DFT results

Experimentally, unstrained IrMn (P4/mmm) has a volume of 13.53 Å³/atom (diffraction). PBE predicts that L10-ordered IrMn (-1.2% biaxial strain in the (110) plane) has a volume per atom of 13 Å^3/atom.

PBEsol gives TaNb in Cmmm a volume per atom of 18 Å^3/atom.

Experiment gives unstrained LiOH (P4/nmm) a volume of 9.08 Å³/atom (diffraction). r²SCAN+D3(BJ) gives tetragonal lithium hydroxide in P4/nmm (+2% biaxial strain in the (001) plane) (remark: doubtful: two programs disagree under rev-vdW-DF2) a volume per atom of 8 Å^3/atom.

PBE gives monoclinic Ti2NbTa2C5 in C2/m a volume per atom of 11 Å^3/atom.

PBEsol predicts that orthorhombic ordered Ge0.75Si0.25O2 in Immm has a volume per atom of 9 Å^3/atom.

SevenNet-l3i5 (machine-learned potential) predicts that MgCdZnO3 in P1 (Cm order with 56% unlike pairs) has a volume per atom of 14 Å^3/atom.

Experiment gives AlTaO4 (C2/m) a volume of 11.73 Å³/atom (diffraction). SevenNet-l3i5 (machine-learned potential) gives orthorhombic aluminum tantalate in Cmc21 a volume per atom of 12 Å^3/atom.

PBE predicts that monoclinic Ag2Cu3InSn2 in Pm has a volume per atom of 19 Å^3/atom.

PBEsol gives tetragonal Co3Pd2 in I4/mmm (no spin) a volume per atom of 12 Å^3/atom.

PBEsol gives TiTaWCo9 in P3m1 (+1.2% uniaxial strain along [0001]) a volume per atom of 11 Å^3/atom.

PET-MAD-S 1.6+D3(BJ) (machine-learned potential) gives hexagonal AlBN2 in P-6m2 a volume per atom of 13 Å^3/atom.

r2SCAN predicts that rhombohedral Au4InGe in R3 has a volume per atom of 19 Å^3/atom.